With PBE+D3(BJ), we obtain for a sheet of Hf3ZrS5Se3 (Pm) (1 layer) a hole mass (harmonic mean over directions) of 0.198 m_e. Calculations on a (11-20)-oriented surface of NaYF4 (sodium yttrium fluoride) (R-3m) (5.7 Å slab) with PBE yield a calculated band gap of 6.0 eV. With PBEsol, we obtain for AlIn3Sb3As (R3m) a volume of 32 Å³/atom. Calculations on Pt_Os in hexagonal close-packed Os (substitution level 1/36) with PBE yield a density of states within about 0.4 eV of the Fermi level of 0.607 states/eV per atom. With PET-OMAD-S (machine-learned potential), we obtain for a (11-20)-oriented surface of CaSrF4 (calcium strontium fluoride) (R-3m) (5.9 Å slab) a surface energy of 0.6 J/m2. Calculations on Bi4S3Te3 (Cm) with MACE-MPA-0 (machine-learned potential) yield a bulk modulus of 19 GPa. Calculations on a (11-20)-oriented surface of Pb3Sn2SSe4 (R3m) (4.2 Å slab) with HSE06 yield a calculated band gap of 1.9 eV. With r2SCAN, we obtain for a neutral vanadium-on-Ta antisite defect in TaNbVN3 (tantalum niobium vanadium nitride) (Amm2) (supercell of 30 atoms) a density of states within about 0.4 eV of the Fermi level of 0.136 states/eV per atom. Calculations on a (110)-oriented surface of MgV2O6 (magnesium vanadium oxide) (C2/m) (9.8 Å slab) with PBEsol yield an electron affinity of 5.0 eV. With PBEsol, we obtain for BiInAsSb (R3m) a lattice constant a of 4.124 Å, a lattice constant c of 21.90 Å, a density of 8.038 g/cm³, a mean distance to the nearest neighbour of 2.942 Å and a shortest distance between two atoms of 2.896 Å. Calculations on F_i^0 in Si2CGe (P3m1) (supercell of 36 atoms) with LDA yield a density of states within about 0.4 eV of the Fermi level of 0.182 states/eV per atom. With LDA, we obtain for Sc4Zr3O12 (scandium zirconium oxide) (R-3) (remark: doubtful: it includes the strain energy of another functional's geometry) a formation energy of -3.8 eV/atom. Calculations on a (110)-oriented surface of tetragonal SnP (5.4 Å slab) with PET-MAD-S 1.6 (machine-learned potential) yield a surface energy of 0.4 J/m2. With PBEsol, we obtain for InGa4As5 (indium gallium arsenide) (I-4) an elastic Debye temperature of 307.1 K. With PET-OMAD-S (machine-learned potential), we obtain for W_Mo (site 1 of 2) in MoN (molybdenum nitride) (P6_3/mmc) (substitution level 1/16) a substitution energy of 0.2 eV. With PET-OMAD-S (machine-learned potential), we obtain for SnGe2N4 (P21/m) a shear modulus (Hill average) of 63.86 GPa, a Young's modulus (Hill average) of 168.7 GPa, a highest zone-centre vibration of the computed cell of 871.4 cm⁻¹ and an energy of mixing from Sn3N4 and Ge3N4 in the P63/m structure of 33.51 meV/atom. With r2SCAN, we obtain for a (100)-oriented surface of MgAlB4 (magnesium aluminum boride) (Immm) (9.1 Å slab) a work function of 4.7 eV. Calculations on the (11-20) surface of NbGaC2 (P-3m1) (3.5 Å film) with PBEsol yield a surface energy of 1.9 J/m2. With PBEsol, we obtain for PdNi5Al6 intermetallic (C2/m) a density of states within about 0.4 eV of the Fermi level of 0.409 states/eV per atom. Calculations on RbSb2S4 (P-1) with PET-MAD-S 1.6+D3(BJ) (machine-learned potential) (remark: doubtful: it relaxed to a cell whose proportions differ from the given one's by over 8%) yield a bulk modulus of 19 GPa. Calculations on Y2O2Te (I4/mmm) with PBEsol yield a lattice constant a of 3.882 Å, a lattice constant c of 12.29 Å, a density of 6.051 g/cm³, a mean distance to the nearest neighbour of 2.454 Å and a shortest distance between two atoms of 2.219 Å. Calculations on beta-SbO2 (C2/c) with LAK yield a calculated smallest direct gap of 3.054 eV. In the lab, SbO2 (Pna21) shows a band gap of 3.26 eV (powder, UV-vis absorption at room temperature). Calculations on a (11-20)-oriented surface of Mg3ZnSe4 (magnesium zinc selenide) (R-3m) (3.8 Å slab) with PBE+D3(BJ) yield an ionization energy of 6.2 eV. With PBE, we obtain for Al_Ge in beta-Ge3N4 (substitution level 1/12) (remark: doubtful: the moment doesn't fit the electron count, so bands are partly filled on this k-mesh) a net spin moment of the cell of 0.831 μB and a largest spin moment on one atom of 0.086 μB.